rhombohedral BiGe2SbTe5 [R3m] by rev-vdW-DF2 -> formation enthalpy -0.12 eV atom⁻¹
trigonal Al5GaN6 [P31m] by r2SCAN+D3(BJ) (remark: doubtful: it includes the strain energy of another functional's geometry) -> formation enthalpy -1.49 eV atom⁻¹
trigonal Ga6N5P [P31m] by WC (remark: doubtful: it includes the strain energy of another functional's geometry) -> formation enthalpy -0.58 eV atom⁻¹
rhombohedral Br3ClCs6O [R-3c] by PBE (remark: doubtful: it includes the strain energy of another functional's geometry) -> formation enthalpy -1.64 eV atom⁻¹
monoclinic BiSbSeTe2 [P2_1/m], nanosheet, 1 layer by MACE-MPA-0+D3(BJ) (machine-learned potential) -> formation enthalpy -0.19 eV atom⁻¹
2-MnP4 [P-1] by MACE-MPA-0 (machine-learned potential) -> formation enthalpy -0.37 eV atom⁻¹
rutile-type IrO2 by SevenNet-l3i5 (machine-learned potential) -> formation enthalpy -0.78 eV atom⁻¹ [lab value: formation enthalpy = -241.5 kJ/mol (298 K)]
ScIn3O6 [Pc] by r2SCAN -> formation enthalpy -2.32 eV atom⁻¹
orthorhombic CoNb2Ru3Ti2 [Fmmm] by MACE-MPA-0 (machine-learned potential) -> formation enthalpy -0.39 eV atom⁻¹
tetragonal BrClTi [P4/nmm] by PBE -> formation enthalpy -1.05 eV atom⁻¹
monoclinic HfMoN6Ti3Zr [Cm] by r2SCAN -> formation enthalpy -1.64 eV atom⁻¹
orthorhombic Al12HfZr3 [Amm2] by SCAN (remark: doubtful: it includes the strain energy of another functional's geometry) -> formation enthalpy -0.50 eV atom⁻¹
tetragonal CaO4Se [I4_1/a] by PBE -> formation enthalpy -1.64 eV atom⁻¹ [lab value: CaO4Se (phase not stated): formation enthalpy = -1112.1 kJ/mol, or -1.9211 eV/atom (powder, 298 K, solution calorimetry)]
monoclinic AsPS3 [P2_1/c], nanosheet, 1 layer by PBE+D3(BJ) -> formation enthalpy -0.13 eV atom⁻¹
monoclinic S4SnTi [Cm], nanosheet, 1 layer by PBE+D3(BJ) -> formation enthalpy -0.80 eV atom⁻¹
Ti4TaNbRu6 [Amm2] by PBEsol -> formation enthalpy -0.58 eV atom⁻¹
Mo2NbSe8Ta, nanosheet by PBEsol (remark: doubtful: it includes the strain energy of another functional's geometry) -> formation enthalpy -0.71 eV atom⁻¹
Sc2ZnGeO6 [R3] by r2SCAN -> formation enthalpy -2.77 eV atom⁻¹
Cs2CaHgF6 [Fm-3m] by PW91 -> formation enthalpy -2.99 eV atom⁻¹
tetragonal AlAsTe2Zr2 [P-4m2] by PBE+D3(BJ) -> formation enthalpy -0.90 eV atom⁻¹
trigonal Ge3N8Si3 [P31c] by PET-OMat-S (machine-learned potential) -> formation enthalpy -0.64 eV atom⁻¹
monoclinic Pb3Se2Te [P2_1/m] by PBEsol -> formation enthalpy -0.48 eV atom⁻¹
trigonal GeSe2 [P-3m1] by PET-OMAD-S (machine-learned potential) (remark: doubtful: it includes the strain energy of another functional's geometry) -> formation enthalpy -0.17 eV atom⁻¹ [lab value: GeSe2 (phase not stated): formation enthalpy = -90 kJ/mol, or -0.311 eV/atom (298 K)]
In3GaSe3S [Cm], sheet, 1 layer by LDA (remark: doubtful: it includes the strain energy of another functional's geometry) -> formation enthalpy -0.48 eV atom⁻¹
tetragonal AlInN5Sc3 [I4mm] by LDA -> formation enthalpy -1.62 eV atom⁻¹
monoclinic CrFeSi2 [P2_1] by MACE-MPA-0 (machine-learned potential) -> formation enthalpy -0.38 eV atom⁻¹
rhombohedral As2K4Zn [R-3m] by PBE -> formation enthalpy -0.46 eV atom⁻¹
M-O4TaY [C2/c] by PBE -> formation enthalpy -3.28 eV atom⁻¹ [lab value: formation enthalpy = -2067 kJ/mol (powder, 298 K, oxide melt solution calorimetry)]
rhombohedral Br5Cl3Cs12O2 [R32] by r2SCAN -> formation enthalpy -1.90 eV atom⁻¹
cubic Pd3PtSb4Sc4 [P-43m] by r2SCAN -> formation enthalpy -1.19 eV atom⁻¹
ScSbSe2Te [R3m], sheet, 1 layer by LDA (remark: doubtful: it includes the strain energy of another functional's geometry) -> formation enthalpy -0.79 eV atom⁻¹
rhombohedral Bi3Se4 [R-3m] by PBE+D3(BJ) -> formation enthalpy -0.33 eV atom⁻¹ [lab value: formation enthalpy = -204.5 kJ/mol (powder, 298 K, EMF of concentration cells)]